First-principles data

formula & space group & system & method & remark & result & measured \\
\hline
La₂SeF₂Cl₂ & R-3m, no. 166 & uniaxial strain ∥ [1-100]: +2.4% & LDA & - & mean atomic volume 21 A^3/atom & - \\
Mg3Al & Pm-3m & - & rSCAN & - & mean atomic volume 21 A^3/atom & - \\
fct CoPt & - & - & r2SCAN & - & net magnetic moment μ 1.2 μ_B/atom & net moment = 1.2 μB/atom \\
Ti₃Pt₃Ge₂C & I-4m2, no. 119 & - & r2SCAN & - & lowest zone-center optical phonon frequency (negative if imaginary) 70.72 cm⁻¹ & - \\
NaScAg₂Cl₆ & R3, no. 146 & +0.75% isotropic strain within the (0001) plane & PBEsol & - & mean atomic volume 23 A^3/atom & - \\
LaAuSi & Pmmm, no. 47 & - & r²SCAN+D3(BJ) & doubtful: it includes the strain energy of another functional's geometry & formation energy per atom -0.9 eV/atom & - \\
Cd₄ZnS₄Se & R3m, no. 160 & +3.6% isotropic strain within the (0001) plane & Stillinger-Weber (force field) & - & energy relative to the unstrained structure 26.08 meV atom⁻¹; mean in-plane stress σ_∥ (positive = tensile) 4.543 GPa & - \\
CaCu2Sn & R-3m & - & HSE06 & - & lowest zone-center optical phonon frequency (negative if imaginary) 48.16 cm⁻¹ & - \\